Compound	Space group	System	Method	Remark	Result	lab value
Nb4V2Mo3	P-3m1	-	PET-OMat-S (machine-learned potential)	-	elastic constant C44 50.60 GPa; Poisson's ratio (Hill average) 0.420; longitudinal speed of sound in a polycrystal 5.239 km/s; transverse speed of sound in a polycrystal 1.944 km/s; elastic Debye temperature 258.8 K	-
cobalt thiogallate (CoGa2S4)	P-3m1	-	DFT (LDA)	doubtful: it includes the strain energy of another functional's geometry	formation energy -0.67 eV/atom	-
YCu2Sn2	P4/nmm	-	HSEsol	-	volume 19.8 Å³/atom	-
KRhS2	R3m	-	DFT-PBEsol	doubtful	mean electronic relative permittivity 10.04; long-wavelength refractive index (mean over directions) 3.169	-
YSc2In2N5	Immm	-	DFT-r2SCAN	-	density 6.294 g/cm³; mean distance to the nearest neighbour 2.286 Å	-
C5H7N11O6	P-1	at 2 gigapascals	r2SCAN+D3(BJ)	-	volume 8.9 Å³/atom	C5H7N11O6 (P-1) at ambient pressure: volume 9.97 Å³/atom (150 K, diffraction)
HfTi5C4	P3m1	at 12 GPa	PET-OMat-S (machine-learned potential)	-	volume 12.0 Å³/atom	-
C2H6S2	P212121	strained +1.5% in shear between [100] and [010]	HSE06+D3(BJ)	doubtful: the cell isn't fully relaxed	computed band gap 5.35 eV	-
ZrMoWO8	Cm	-	evGW@r2SCAN	-	computed smallest direct gap 5.520 eV	-
In4AsPSb2	I-4	+2.25% shear strain between [001] and [110]	DFT-HSE06	-	computed band gap 0.43 eV	-
TaMnNi5Rh	Pmmm	[010] axis strained by +1.6%, remaining dimensions unchanged	vdW-DF-C09	-	density of states within about 0.2 eV of the Fermi level 0.821 states/eV per atom; spin polarisation near the Fermi level 2.57 %; largest spin moment on one atom 3.329 μB	-
KAgC2N2	R-3m	-	DD-r2SCANH	-	computed band gap 7.22 eV	-
MnFeSn	Pnma	-3.6% biaxial strain in the (001) plane	PBEsol+DMFT	-	largest lasting moment of a d shell in the paramagnet 2.700 μB; largest instantaneous moment of a d shell 3.071 μB	-
AlTaNb2W4	C2/m	-	DFT-PBEsol	-	density of states within about 0.2 eV of the Fermi level 0.531 states/eV per atom	-
pseudobrookite-type magnesium dititanate	-	strained +5.4% in shear between [010] and [100]	DFT (LDA)	-	computed smallest direct gap 2.808 eV	unstrained MgTi2O5 (pseudobrookite, Cmcm): band gap 3.4 eV
Mo2Ir3Co3	Pm	+1% uniaxial strain along [100]	DFT-r2SCAN	-	longest distance from Ir to its first shell of neighbours 2.798 Å; mean transverse strain -0.263 %	-